Calculated properties

PdP2 (space group C2/c), (100) surface, 5.9 Å film
functional: PBE
electron affinity: 4.83 eV

ordered TiGa0.5Al0.5(110) slab (space group Pmmm, #47), 11.6 Å thick film
functional: PBE
mean distance to the nearest neighbour: 2.778 Å
distance between the film's outermost nuclei: 9.471 Å
shortest distance between two atoms: 2.756 Å

Ti2CN (space group P-3m1, #164)
functional: PBE
density of states within about 0.2 eV of the Fermi level: 0.425 states/eV per atom
mean Fermi velocity: 3.738 10⁵ m/s

chalcopyrite cadmium silicon arsenide(110) slab (space group I-42d, #122), 8.5 Å thick film
functional: PBEsol
computed band gap: 0.82 eV
lab value: bulk CdSiAs2 (chalcopyrite, I-42d): band gap = 1.55 eV

GaAl2N3 (space group P6_3mc, #186), neutral N-site vacancy (VN) (next to 1 Al and 3 Ga), 48-atom supercell, referenced to the pure elements
functional: LDA
remark: doubtful: it includes the strain energy of another functional's geometry
formation energy: 4.50 eV

ordered InTe0.5Se0.5 (space group Cm, #8)
functional: HSE06@PBE
computed smallest direct gap: 0.695 eV

LaAu (space group Cmcm, #63)
functional: PBEsol
density of states within about 0.2 eV of the Fermi level: 0.725 states/eV per atom
mean Fermi velocity: 4.382 10⁵ m/s

TaInSe2(11-20) slab (space group P-6m2, #187), 8.5 Å thick film
functional: PBEsol
remark: doubtful
density of states within about 0.2 eV of the Fermi level: 0.511 states/eV per atom

alpha-hafnium(10-10) slab, 13.9 Å thick film
functional: PBE
work function: 3.91 eV
lab value: Hf (P63/mmc): work function = 3.53 eV (thermal work function, thermionic)

TiCo3Al2 (space group Pmma), neutral Al vacancy (site 1 of 2), 24-atom cell
functional: PBE
mean outward shift of the defect site's first shell of neighbours: -0.005 Å
largest shift of a host atom: 0.087 Å

HfTiSi2 (space group P21/m)
functional: revPBE
density of states within about 0.4 eV of the Fermi level: 0.367 states/eV per atom

NbNiAl2 (space group I-4m2), (100) surface, 3.8 Å film
functional: PBE
surface energy: 1.72 J/m2

In4NP3(11-20) slab (space group R3m, #160), 4.1 Å thick film
functional: SevenNet-l3i5 (machine-learned potential)
surface energy: 0.39 J/m2

lithium hexafluorohafnate(10-10) slab (space group P-31m, #162), 4.3 Å thick film
functional: PBEsol
remark: doubtful
computed band gap: 7.44 eV

chalcopyrite copper gallium diselenide(110) slab, 4.0 Å thick film
functional: PET-OMat-S (machine-learned potential)
surface energy: 0.27 J/m2

GaAl2P2As (space group Imm2, #44), neutral O at an interstitial site (O_i), 30-atom supercell, referenced to the pure elements
functional: SCAN
remark: doubtful: it includes the strain energy of another functional's geometry
formation energy: -2.24 eV

Pb3Se2Te(010) slab (space group P2_1/m, #11), 4.4 Å thick film
functional: PBE
remark: doubtful: it includes the strain energy of another functional's geometry
surface energy: 0.24 J/m2

magnesium oxide(110) slab (space group F-43m, #216), 9.6 Å thick film
functional: HSE06@PBE
computed band gap: 4.61 eV
lab value: bulk MgO (magnesia, Fm-3m): band gap = 7.8 eV

Ga4AsN3 (space group P-43m, #215)
functional: r2SCAN
remark: doubtful: it includes the strain energy of another functional's geometry
energy of mixing from GaAs and GaN in the F-43m structure: 303.7 meV/atom

MnP-type nickel germanide(010) slab, 3.5 Å thick film
functional: PBE
mean distance to the nearest neighbour: 2.390 Å
distance between the film's outermost nuclei: 2.651 Å
shortest distance between two atoms: 2.390 Å

ordered Sn0.25Si0.75C (space group Amm2, #38)
functional: PBEsol
computed widest gap near the Fermi level: 0.764 eV
computed gap between filled and empty levels: 0.764 eV

graphite (carbon) (space group P6_3/mmc, #194), 2D sheet, 2-layer slab
functional: optB88-vdW
remark: doubtful
work function: 4.58 eV
lab value: C (graphene monolayer, P63/mmc): work function = 4.65 eV (monolayer, ultraviolet photoemission spectroscopy)

Mg2Hf3O8 (space group P6_3mc, #186), substitutional Cu on the Mg site (CuMg) (4-fold site), on 1 of 4 sublattice sites
functional: r2SCAN
remark: doubtful
net spin moment of the cell: 1 μB
largest spin moment on one atom: 0.705 μB

NaScSTe (space group R3m, #160)
functional: PBE
hole mass (harmonic mean over directions): 0.339 m_e
shear modulus (Hill average): 25.66 GPa
Young's modulus (Hill average): 63.83 GPa
elastic constant C11: 88.52 GPa
elastic constant C12: 23.85 GPa

InGaPSb (space group P3m1, #156), substitutional Si on the P site (SiP), doped with 25% silicon, biaxially strained by +2% in the ordered crystal's own (0001) plane
functional: PBE
lattice constant a: 4.359 Å
lattice constant c: 7.190 Å
mean distance from the doped site to its 4 nearest neighbours: 2.561 Å
change in volume per atom: 1.198 %

rhombohedral molybdenum disulfide, 2D sheet, 2-layer slab
functional: PET-OMat-S+D3(BJ) (machine-learned potential)
cleavage energy: 0.50 J/m2

Al4In2PAs5 (space group Pm, #6)
functional: PBEsol
volume: 24.1 Å³/atom

TiAu2 (space group I4/mmm), (001) surface, 4.2 Å film
functional: r2SCAN
density of states within about 0.2 eV of the Fermi level: 0.784 states/eV per atom
spin polarisation near the Fermi level: 58.67 %
largest spin moment on one atom: 1.172 μB

ditungsten carbide (space group P-31m, #162), neutral W self-interstitial (W_i), 27-atom supercell, C-rich conditions
functional: PET-MAD-S 1.6 (machine-learned potential)
formation energy: 7.26 eV

NbWMoC3 (space group P3m1, #156), substitutional N on the C site (NC) (next to 3 Mo and 3 Nb), on 1 of 12 sublattice sites
functional: PBE
substitution energy: -1.70 eV

NbW3S5Se3 (space group Cm, #8), neutral S-on-Se antisite (SSe) (next to 3 W), simulation box of 24 atoms
functional: PBE+D3(BJ)
remark: doubtful
density of states within about 0.4 eV of the Fermi level: 0.254 states/eV per atom

ordered Zr0.5Ti0.5Si(100) slab (space group Pmn2_1, #31), 5.5 Å thick film
functional: PBE
density of states within about 0.2 eV of the Fermi level: 0.548 states/eV per atom